At the PBEsol level, F2 Lu1 Se2 Y1 in #166 (ε_biax = -0.8% in the (0001) plane) shows a hole eff. mass (directional harmonic avg.) of 0.401 m0, a strain energy per atom of 1.409 meV per atom and a mean in-plane stress σ_∥ (positive = tensile) of -1.361 GPa. At the PBEsol level, N6 Nb3 Ta2 V1 in #156 (under uniaxial strain of +1% in the [1-100] direction) shows a mean transverse strain ε_trans of -0.237 %. At the r2SCAN level, Ba2 O9 Pb1 Sn3 in #123 (under uniaxial strain of +3% in the [100] direction) shows a volume per atom of 14.2 Å³ per atom. At the PBEsol level, Ge4 Nb1 Ti3 in #47 shows a cell parameter a of 3.645 Å, a b-axis lattice constant of 4.622 Å, a c-axis lattice parameter of 7.493 Å, a crystallographic density D_x of 6.932 g/cm^3, a mean nearest-neighbor separation of 2.605 Å and a shortest Ti–neighbor distance in the first coordination shell of 2.582 Å. According to PBEsol, Pt3 Sn1 Tl1 Zn3 in #38 (remark: doubtful: it includes the strain energy of another functional's geometry) has an E_form of -0.17 eV/atom. According to PBE, C3 Ta1 V2 in #187 has a DOS within ~0.4 eV of E_F of 0.566 states/eV per atom. According to PBEsol, SiSn in F-43m has an E_form of 0.14 eV/atom. At the PBEsol level, Na4MnN2S in P4/mmm shows a DOS within ~0.2 eV of E_F of 0.225 states/eV per atom. At the LDA level, Hf3Nb2Ga3 in P63/mcm shows a DOS within ~0.4 eV of E_F of 0.556 states/eV per atom. According to PBEsol, CdMg3O4 in Pm has an electron effective mass of 0.29 m0. At the SevenNet-l3i5 (machine-learned potential) level, Hf1 Mn2 O6 Ti1 in #146 shows a G_H of 64.14 GPa, a VRH Young's modulus of 170.3 GPa, an elastic modulus C11 of 276.8 GPa, an elastic modulus C12 of 142.9 GPa, an elastic modulus C13 of 112.6 GPa and an elastic modulus C33 of 213.3 GPa. At the PBEsol level, Nb2 P4 Ta1 W1 in #38 shows a volume per atom of 15.2 Å³ per atom. According to PET-OMAD-S (machine-learned potential), Sn2GeSi in R3m has a volume per atom of 27.6 Å³ per atom. According to PBE, WZ indium(III) phosphide has a volume per atom of 26.4 Å³ per atom. As measured, InP (F-43m) has a volume of 25.41 Å³/atom (diffraction). At the MACE-MPA-0 (machine-learned potential) level, Fe1 Ni2 Pt1 in #187 (under uniaxial strain of +1.2% in the [1-100] direction) shows a volume per atom of 12.8 Å³ per atom. According to MACE-MPA-0+D3(BJ) (machine-learned potential), Al3 Ga1 N6 Y2 in #8 (remark: without LO-TO splitting) has an ω_max(Γ) of 718 cm^-1. At the PBEsol level, H6 Mg1 Tl2 Zn1 in #225 shows a calculated minimum vertical band gap of 0.731 eV. According to LDA+SOC, Au1 Na3 in #225 has a calculated energy gap of 0.00 eV. At the PBE level, orthorhombic perovskite barium titanium oxide (ε_biax = -2.4% in the (001) plane) shows a volume per atom of 13.2 Å³ per atom. In the lab, unstrained BaTiO3 (Amm2) shows a volume of 12.87 Å³/atom (diffraction). According to PBEsol, Cd2 S1 Te1 in #156 (ε_biax = +2% in the (0001) plane) has a frequency of the lowest Γ-point optical mode (negative values denote imaginary frequencies) of 32.39 cm^-1. At the SevenNet-l3i5 (machine-learned potential) level, IGZO in #160 shows a frequency of the lowest Γ-point optical mode (negative values denote imaginary frequencies) of 84.81 cm^-1. At the MACE-MPA-0 (machine-learned potential) level, Bi1 Ga1 In2 O6 in #146 shows an E_form of -1.66 eV/atom. At the LDA level, Al1 Fe2 Mn1 in #139 (ε_biax = +1.5% in the (100) plane) shows a calculated energy gap of 0.00 eV. According to PBEsol, CoAuSi2 in Pmn21 has a DOS within ~0.2 eV of E_F of 0.374 states/eV per atom.